Crystal & Symmetry & Case & Theory & Result & observed \\
\hline
Sc5MgSi & C2/m & - & r2SCAN & energy of formation -0.27 eV per atom & - \\
VMnO$_2$ & R$\bar{3}$m, no. 166 & - & HSE06 & computed band gap 2.27 eV & - \\
AlGa$_2$SbTe$_6$ & C2/m, no. 12 & - & r²SCAN+rVV10 & net moment 0.00 μB per atom & - \\
La12Co6Sn & Im-3 & - & PBEsol & energy of formation -0.18 eV per atom & - \\
HfScLaO$_5$ & Fdd2, no. 43 & - & r2SCAN & volume 13.5 Å³ per atom & - \\
Ti$_5$Fe$_5$RbF$_{36}$ & P2/m, no. 10 & - & r²SCAN+U & shear modulus 10 GPa; Young's modulus 24 GPa & - \\
VCr2CoAs3 & P-3m1 & - & r²SCAN+rVV10 & energy of formation -0.28 eV per atom & - \\
PtY$_2$Ge & Pmn2$_1$, no. 31 & - & r2SCAN & net moment 0.00 μB per atom & - \\
LaV$_3$SiBi & Amm2, no. 38 & - & r2SCAN & density 7.06 g/cm³; energy above competing phases 40 meV/atom; cohesive energy 4.89 eV/atom; states at Fermi level 0.80 per eV per atom & - \\
RbAgFeF6 & Imm2 & - & r²SCAN+U & net moment 0.00 μB per atom & - \\
K18VAs5S24 & P-4 & - & HSE06 & energy of formation -1.01 eV per atom & - \\
Ca$_2$SBr$_2$ & Pnma, no. 62 & - & r²SCAN+rVV10 & bulk modulus 36 GPa & - \\
Rh$_2$CoSr$_2$ & P$\bar{3}$m1, no. 164 & - & r2SCAN & net moment 0.00 μB per atom & - \\
TiLaN$_2$ & P4/nmm, no. 129 & double counting: following, bands: pbesol, kelvin: 600 & PBEsol+DMFT at 600 K, paramagnetic & paramagnet's gap by DMFT 0.0 eV; mass enhancement by DMFT 1.05; electronic heat capacity coefficient γ by DMFT, per formula unit 2.8 mJ/(mol K²); paramagnet's largest lasting local moment along one axis by DMFT 0.04 μB; largest instantaneous local moment along one axis by DMFT 1.35 μB & - \\
FeSc2AlO6 & P31m & - & r²SCAN+U, by a search for non-collinear orders & net moment with spins free to turn 0.00 μB per formula unit & - \\
BaCd2P2 & P-3m1 & - & HSEsol & computed least direct gap 1.52 eV; computed band gap with spin-orbit coupling 1.47 eV; density 5.68 g/cm³; energy above competing phases -86 meV/atom & band gap 1.51 eV (extrapolated with Varshni's formula, for 0 K, by photoluminescence) \\